Calculated properties

Formula & Space group & System & Method & Remark & Result & measured \\
\hline
Pd6AuCu & P4/mmm & +1.2% uniaxial strain along [001] & HSE06 hybrid DFT & doubtful & density of states N(E) averaged over approximately E$_F$ ± 0.2 eV 0.758 states/eV per atom & - \\
RbCo3O6 & C2/m & - & PBEsol+SOC & - & density of states N(E) averaged over approximately E$_F$ ± 0.2 eV 0.676 states/eV per atom; maximum site-projected spin moment 0.541 μ_B; magnitude of the largest atomic orbital magnetic moment 0.066 μ_B & - \\
TaP & Fm-3m & - & r2SCAN meta-GGA & - & density of states N(E) averaged over approximately E$_F$ ± 0.2 eV 0.656 states/eV per atom; mean Fermi velocity ⟨v$_F$⟩ 7.771 10⁵ m/s & - \\
PtPdTa$_6$ & #200 & +1.6% strain applied along the [111] axis & DFT (PBEsol) & - & density of states N(E) averaged over approximately E$_F$ ± 0.2 eV 1.042 states/eV per atom; energy relative to the unstrained structure 2.633 meV/atom; uniaxial tensile stress (negative in compression) 3.141 GPa & - \\
LaRhSi2 & Cmcm & +2% uniaxial strain along [010] & r2SCAN-L & - & density of states N(E) averaged over approximately E$_F$ ± 0.2 eV 0.536 states/eV per atom & - \\
Hg$_4$AgBa$_2$Sb$_3$ & #115 & cell parameters taken from Ba$_2$AgAu$_4$Sb$_3$ & HSE06 hybrid DFT & doubtful & density of states N(E) averaged over approximately E$_F$ ± 0.2 eV 0.301 states/eV per atom & - \\
Ga$_2$Ti$_3$ & #127 & - & HSE03 & - & density of states N(E) averaged over approximately E$_F$ ± 0.2 eV 0.880 states/eV per atom; arithmetic mean of the Voigt and Reuss shear moduli 77.06 GPa; VRH Young's modulus 193.5 GPa; C$_{11}$ 238.6 GPa; C$_{12}$ 56.72 GPa; C$_{13}$ 113.1 GPa & - \\
Cu$_3$AsS$_4$ & #6 & - & r2SCAN-L & - & density of states N(E) averaged over approximately E$_F$ ± 0.2 eV 0.449 states/eV per atom & - \\
InPt$_7$ & #225 & - & LAK & doubtful & density of states N(E) averaged over approximately E$_F$ ± 0.2 eV 1.024 states/eV per atom & - \\
CdCo & #191 & ++− spin pattern & PBEsol+SOC & doubtful & density of states N(E) averaged over approximately E$_F$ ± 0.2 eV 1.534 states/eV per atom & - \\
FeIr3Pd3 & Cm & - & r2SCAN meta-GGA & not the ground state & density of states N(E) averaged over approximately E$_F$ ± 0.2 eV 0.997 states/eV per atom; DOS spin polarization near E$_F$ -3.31 %; maximum site-projected spin moment 3.297 μ_B & - \\
PdSnTe$_3$Se & #156 & - & AM05 & - & density of states N(E) averaged over approximately E$_F$ ± 0.2 eV 0.453 states/eV per atom & - \\
Ni$_5$Mn$_4$ & #139 & - & DFT (PBEsol) & not the ground state & density of states N(E) averaged over approximately E$_F$ ± 0.2 eV 0.948 states/eV per atom; DOS spin polarization near E$_F$ 62.24 %; arithmetic mean of the Voigt and Reuss shear moduli 95.18 GPa; VRH Young's modulus 245.7 GPa; C$_{11}$ 355.2 GPa; C$_{12}$ 79.64 GPa & - \\
PdYGeSi & #63 & (010) biaxial strain, ε = +1% & DFT (PBEsol) & - & density of states N(E) averaged over approximately E$_F$ ± 0.2 eV 0.320 states/eV per atom; energy relative to the unstrained structure 0.854 meV/atom; average in-plane stress (σ$_{xx}$ + σ$_{yy}$)/2 (tensile > 0) 0.826 GPa & - \\
Ge$_9$Sn & #82 & (001) biaxial strain, ε = +0.8% & optPBE-vdW & - & density of states N(E) averaged over approximately E$_F$ ± 0.2 eV 0.034 states/eV per atom; energy relative to the unstrained structure 0.874 meV/atom; average in-plane stress (σ$_{xx}$ + σ$_{yy}$)/2 (tensile > 0) 0.788 GPa & - \\
α-tungsten carbide & - & - & WC & - & density of states N(E) averaged over approximately E$_F$ ± 0.2 eV 0.149 states/eV per atom & - \\
Ni$_3$Cr & #194 & - & DFT (PBEsol) & not the ground state & density of states N(E) averaged over approximately E$_F$ ± 0.2 eV 1.267 states/eV per atom; DOS spin polarization near E$_F$ 69.60 %; maximum site-projected spin moment 1.690 μ_B & - \\
Zn$_2$SnCuO$_4$ & #25 & - & r2SCAN meta-GGA & - & density of states N(E) averaged over approximately E$_F$ ± 0.2 eV 0.177 states/eV per atom; DOS spin polarization near E$_F$ -98.07 %; maximum site-projected spin moment 0.648 μ_B & - \\
L12 GaFe$_3$ & #221 & +1.5% strain applied along the [111] axis & DFT (PBEsol) & - & density of states N(E) averaged over approximately E$_F$ ± 0.2 eV 0.554 states/eV per atom; mean Fermi velocity ⟨v$_F$⟩ 2.658 10⁵ m/s; DOS spin polarization near E$_F$ -9.76 %; maximum site-projected spin moment 2.321 μ_B; energy relative to the unstrained structure 2.356 meV/atom; uniaxial tensile stress (negative in compression) 4.690 GPa & unstrained GaFe3 (Fm-3m): ordered moment = 2.5 μB (for Fe) \\
Al$_2$Cu$_3$CoHf$_2$ & #156 & - & GAM & - & density of states N(E) averaged over approximately E$_F$ ± 0.2 eV 0.579 states/eV per atom & - \\
AuNi$_2$CrN & #123 & - & PBEsol+SOC & not the ground state & density of states N(E) averaged over approximately E$_F$ ± 0.2 eV 0.681 states/eV per atom; maximum site-projected spin moment 2.154 μ_B; magnitude of the largest atomic orbital magnetic moment 0.024 μ_B & - \\
Sn$_2$Hg$_3$S$_2$Te$_3$ & #160 & - & DFT (PBEsol) & - & density of states N(E) averaged over approximately E$_F$ ± 0.2 eV 0.305 states/eV per atom & - \\
NbNi & P4/mmm & - & DFT-LDA & - & density of states N(E) averaged over approximately E$_F$ ± 0.2 eV 0.936 states/eV per atom; mean Fermi velocity ⟨v$_F$⟩ 4.319 10⁵ m/s & - \\
Al$_2$Fe$_5$Cr & #139 & -1.2% strain applied along the [001] axis & DFT (PBEsol) & - & density of states N(E) averaged over approximately E$_F$ ± 0.2 eV 0.881 states/eV per atom; DOS spin polarization near E$_F$ 40.45 %; maximum site-projected spin moment 2.248 μ_B; magnetocrystalline anisotropy energy (positive for an easy axis) -0.005 meV/atom; magnetocrystalline anisotropy energy density (positive for an easy axis) -0.076 MJ/m³; orbital magnetic moment of the most magnetic element 0.020 μ_B & - \\
Zr4CuAl & P4/mmm & - & DFT-LDA & - & density of states N(E) averaged over approximately E$_F$ ± 0.2 eV 0.839 states/eV per atom & - \\
B2 CdAg & - & (001) biaxial strain, ε = +2.25% & SCAN & - & density of states N(E) averaged over approximately E$_F$ ± 0.2 eV 0.244 states/eV per atom; mean Fermi velocity ⟨v$_F$⟩ 15.82 10⁵ m/s; average in-plane stress (σ$_{xx}$ + σ$_{yy}$)/2 (tensile > 0) -0.673 GPa & - \\
GaLaCaGe & #38 & cell parameters taken from CaLaGaSi & DFT-LDA & - & density of states N(E) averaged over approximately E$_F$ ± 0.2 eV 0.500 states/eV per atom; mean Fermi velocity ⟨v$_F$⟩ 3.080 10⁵ m/s & - \\
Cu$_3$Au$_4$Co & #156 & - & mTASK & - & density of states N(E) averaged over approximately E$_F$ ± 0.2 eV 0.369 states/eV per atom; DOS spin polarization near E$_F$ -31.54 %; maximum site-projected spin moment 2.158 μ_B & - \\
La$_4$As$_2$SSe$_2$ & #12 & - & DFT (PBEsol) & - & density of states N(E) averaged over approximately E$_F$ ± 0.2 eV 0.385 states/eV per atom & - \\
Ta$_8$Ge & #139 & cell parameters taken from Ta$_8$In & r2SCAN meta-GGA & - & density of states N(E) averaged over approximately E$_F$ ± 0.2 eV 0.906 states/eV per atom; C$_{11}$ 143.5 GPa; C$_{12}$ 221.5 GPa; C$_{13}$ 145.3 GPa; C$_{33}$ 231.2 GPa; C$_{44}$ 69.65 GPa & - \\
LaFeCN & P4/nmm & at 15 GPa & MS2 & - & density of states N(E) averaged over approximately E$_F$ ± 0.2 eV 0.378 states/eV per atom & - \\
La2NiO4 & I4/mmm & +4.5% uniaxial strain along [001] & DFT (PBEsol) & not the ground state & density of states N(E) averaged over approximately E$_F$ ± 0.2 eV 0.435 states/eV per atom; DOS spin polarization near E$_F$ -52.94 %; maximum site-projected spin moment 0.171 μ_B & unstrained La2NiO4 (P42/ncm): ordered moment = 1.7 μB (for Ni, roughly) \\